Simulation summary

r2SCAN+D3(BJ) predicts that AlAsSe3 (C2/m) (remark: without LO-TO splitting) has a highest-frequency Γ mode without LO–TO splitting of 399 cm^-1.
PBEsol gives Ti2NbV2Fe (C2/m) (-4.5% (100) biaxial strain, out-of-plane dimension fixed) (remark: without LO-TO splitting) a highest-frequency Γ mode without LO–TO splitting of 451 cm^-1.
PET-OMAD-S (machine-learned potential) predicts that La2ZnGa3Al4 (P-4m2) (remark: without LO-TO splitting) has a highest-frequency Γ mode without LO–TO splitting of 333 cm^-1.
r2SCAN+D3(BJ) predicts that HfSn2S3Se3 (R3) (remark: without LO-TO splitting) has a highest-frequency Γ mode without LO–TO splitting of 317 cm^-1.
PET-MAD-S 1.6 (machine-learned potential) gives HgS (R3m) (remark: without LO-TO splitting) a highest-frequency Γ mode without LO–TO splitting of 264 cm^-1. Experimentally, HgS (P3121) has a highest zone-centre phonon of 342 cm⁻¹ (Raman and infrared spectroscopy).
PET-OMat-S (machine-learned potential) gives TiCoNiAl (Pmmm) (remark: without LO-TO splitting) a highest-frequency Γ mode without LO–TO splitting of 338 cm^-1.
LDA gives 1T-PtS2 (-1.5% (10-10) biaxial strain) (remark: without LO-TO splitting) a highest-frequency Γ mode without LO–TO splitting of 347 cm^-1. Experiment gives PtS2 (P-3m1) a highest zone-centre phonon of 343 cm⁻¹ (film, Raman).
r2SCAN gives Li2MgSnSe2Te2 (C2) (remark: without LO-TO splitting) a highest-frequency Γ mode without LO–TO splitting of 345 cm^-1.
PBEsol gives MgCd4S2Se3 (Imm2) (+3% (001) biaxial strain) (remark: without LO-TO splitting) a highest-frequency Γ mode without LO–TO splitting of 322 cm^-1.
PET-OMat-S (machine-learned potential) gives LiMgSb (P6_3mc) (remark: without LO-TO splitting) a highest-frequency Γ mode without LO–TO splitting of 267 cm^-1.
HSE06 gives Pd2CuSn4 (R-3m) (strained +5.4% in shear between [0001] and [1-100]) (remark: without LO-TO splitting) a highest-frequency Γ mode without LO–TO splitting of 208 cm^-1.
PBEsol predicts that HfZrGe2As2 (P4mm) (remark: without LO-TO splitting) has a highest-frequency Γ mode without LO–TO splitting of 237 cm^-1.
r2SCAN predicts that Y3Sc2InN6 (C2/m) (remark: without LO-TO splitting) has a highest-frequency Γ mode without LO–TO splitting of 599 cm^-1.
PBEsol predicts that half-Heusler NbIrSn (remark: without LO-TO splitting) has a highest-frequency Γ mode without LO–TO splitting of 197 cm^-1.
rVV10 gives InBr2Cl (P1) (remark: without LO-TO splitting) a highest-frequency Γ mode without LO–TO splitting of 238 cm^-1.
PBEsol predicts that Pb3HgSeTe3 (Amm2) (remark: without LO-TO splitting) has a highest-frequency Γ mode without LO–TO splitting of 142 cm^-1.